crystal, space group, system, functional, remark, result, measured
NaMo2O4, Fd-3m, -, DFT-LDA, not the ground state, density of states within about 0.4 eV of the Fermi level 0.742 states/eV per atom; spin polarisation near the Fermi level 37.08 %; largest spin moment on one atom 0.679 μB, -
VMn3O8, R-3m, +0.75% uniaxial strain along [11-20], DFT-LDA, -, density of states within about 0.4 eV of the Fermi level 0.360 states/eV per atom; largest spin moment on one atom 2.716 μB, -
CuZn₂O₃, "R3, rhombohedral", external pressure of 5 GPa, DFT (PBEsol), doubtful, density of states within about 0.4 eV of the Fermi level 0.464 states/eV per atom; spin polarisation near the Fermi level -39.01 %, -
Ti₂W₂AlC₃, "P3m1, trigonal", "under uniaxial strain of +2% in the [0001] direction, other dimensions fixed", revPBE, -, density of states within about 0.4 eV of the Fermi level 0.300 states/eV per atom, -
NbW4MoC6, P-6m2, -3% biaxial strain in the (0001) plane, r2SCAN meta-GGA, -, density of states within about 0.4 eV of the Fermi level 0.240 states/eV per atom, -
Li3RuNi3O8, R-3m, -, DFT (PBE), -, density of states within about 0.4 eV of the Fermi level 0.562 states/eV per atom; spin polarisation near the Fermi level 28.01 %; largest spin moment on one atom 0.876 μB, -
ordered W₀.₅Mo₀.₅Al₅, "P312, trigonal", uniaxially strained by +0.75% along [11̄00], DFT-LDA, -, "density of states within about 0.4 eV of the Fermi level 0.182 states/eV per atom; energy relative to the unstrained cell 0.589 meV/atom; uniaxial stress, positive in tension 1.714 GPa", -
FeCl₂ (iron dichloride), "C2/m, monoclinic", at the lattice parameters of MnCl₂, rVV10, doubtful, density of states within about 0.4 eV of the Fermi level 0.889 states/eV per atom, -
Au₂PdSn₃, "R3̄c, rhombohedral", -, DFT (PBEsol), -, density of states within about 0.4 eV of the Fermi level 0.342 states/eV per atom, -
"spinel cobalt(II,III) sulfide", -, -, DFT (PBE), -, density of states within about 0.4 eV of the Fermi level 0.664 states/eV per atom, -
TiPtSe₂Te₂, "P3m1, trigonal", "+1.5% (0001) biaxial strain, out-of-plane dimension fixed", DFT-LDA, "doubtful: the average over energy may be far from the value at the Fermi level itself, and can even change the other way", density of states within about 0.4 eV of the Fermi level 0.422 states/eV per atom, -
W3ReO12, Pmm2, -, DFT (PBE), -, density of states within about 0.4 eV of the Fermi level 0.143 states/eV per atom, -
Ta₃TiSi₈, "C222, orthorhombic", uniaxially strained by +1.2% along [010], DFT (PBEsol), -, "density of states within about 0.4 eV of the Fermi level 0.315 states/eV per atom; energy relative to the unstrained cell 1.891 meV/atom; uniaxial stress, positive in tension 3.770 GPa", -
Pt₇NiGe₃Si₅, "Pm, monoclinic", biaxially strained by -2.4% in the (001) plane, DFT (PBEsol), -, "density of states within about 0.4 eV of the Fermi level 0.300 states/eV per atom; energy relative to the unstrained cell 14.13 meV/atom; mean in-plane stress, positive in tension -6.157 GPa", -
Sr₂RuSnO₆, "I4/m, tetragonal", -, TPSS, -, density of states within about 0.4 eV of the Fermi level 0.332 states/eV per atom; spin polarisation near the Fermi level -93.28 %; largest spin moment on one atom 1.401 μB, -
La-123 (LaBCO), -, biaxially strained by +2% in the (001) plane, WC, -, density of states within about 0.4 eV of the Fermi level 0.534 states/eV per atom, -
Zr4Hf4CN7, Amm2, at 5 GPa, DFT (PBEsol), -, density of states within about 0.4 eV of the Fermi level 0.272 states/eV per atom, -
NbZrCrN₃, "P3m1, trigonal", -, AM05, -, density of states within about 0.4 eV of the Fermi level 0.413 states/eV per atom; largest spin moment on one atom 2.315 μB, -
SnGeSi₅C₅, "Cm, monoclinic", biaxially strained by +2% in the (001) plane, vdW-DF-cx, -, density of states within about 0.4 eV of the Fermi level 0.159 states/eV per atom, -
NaLiNi₄O₆, "P3̄m1, trigonal", -, r2SCAN meta-GGA, -, density of states within about 0.4 eV of the Fermi level 0.374 states/eV per atom; spin polarisation near the Fermi level 95.81 %; largest spin moment on one atom 1.323 μB, -
Co₃Ni₃Sn₄TeS₃, "Cm, monoclinic", -, DFT (PBEsol), -, density of states within about 0.4 eV of the Fermi level 0.658 states/eV per atom, -
Ti₈Mo₄CN₃, "P3̄m1, trigonal", -, r2SCAN meta-GGA, -, density of states within about 0.4 eV of the Fermi level 0.836 states/eV per atom, -
MoB2, P63/mmc, at 16 GPa, rSCAN, -, density of states within about 0.4 eV of the Fermi level 0.254 states/eV per atom, -
ZrNb2Mo3N6, P3m1, -, WC, -, density of states within about 0.4 eV of the Fermi level 0.387 states/eV per atom, -
Hf3Ta2Se8Te2, P3m1, at 1.5 GPa, DFT (PBE), -, density of states within about 0.4 eV of the Fermi level 0.370 states/eV per atom, -
ZrFe6Ge6, P6/mmm, +3% shear strain between [1-100] and [11-20], DFT (PBE), -, density of states within about 0.4 eV of the Fermi level 0.859 states/eV per atom; spin polarisation near the Fermi level -21.24 %; largest spin moment on one atom 1.948 μB; energy relative to the unstrained cell 2.439 meV/atom; shear stress 1.948 GPa, "unstrained ZrFe6Ge6 (P6/mmm): ordered moment = 1.96 μB (for Fe, 2 K, powder neutron diffraction)"
spinel nickel(II) chromite, "Fd3̄m, cubic", biaxially strained by +1.5% in the (001) plane, optB88-vdW, -, density of states within about 0.4 eV of the Fermi level 0.487 states/eV per atom; spin polarisation near the Fermi level 98.96 %; largest spin moment on one atom 2.628 μB, "unstrained NiCr2O4 (Fddd): ordered moment = 1.83 μB (for Ni, 2 K, neutron powder diffraction)"
Ta₂MoReS₈, "Cm, monoclinic", -, DFT (PBEsol), doubtful, density of states within about 0.4 eV of the Fermi level 0.240 states/eV per atom, -
Ba₃ZrPb₂O₉, "P4/mmm, tetragonal", -, DFT (PBEsol), doubtful, density of states within about 0.4 eV of the Fermi level 0.049 states/eV per atom, -
HfW3C2, P63/mmc, -2% biaxial strain in the (0001) plane, DFT-LDA, -, density of states within about 0.4 eV of the Fermi level 0.685 states/eV per atom, -
Nb₂Ti₆Si₇Ge, "Pmmm, orthorhombic", external pressure of 6 GPa, optB88-vdW, -, density of states within about 0.4 eV of the Fermi level 0.592 states/eV per atom, -
Ta₂HfNbCo₆Ge₂, "P3m1, trigonal", -, DFT (PBEsol), -, density of states within about 0.4 eV of the Fermi level 1.113 states/eV per atom, -